AlPO4 [Cc] by r2SCAN => volume 15.6 Å³/atom [expt.: AlPO4 (P3121): volume 12.86 Å³/atom (diffraction)]
Na2TiO3 [Cmc21] by r2SCAN => formation energy -2.63 eV/atom [expt.: Na2TiO3 (phase not stated): formation enthalpy -380 kcal/mol (298 K)]
RbTlNi3S4 [Fmm2, orthorhombic] by r2SCAN+rVV10, from the elastic constants => longitudinal sound speed of a polycrystal 2.98 km/s, shear sound speed of a polycrystal 1.55 km/s, Debye temperature from the elastic constants 176 K
CsRh4Zn2Ge2 [P4/mmm, tetragonal] by r2SCAN => volume 19.9 Å³/atom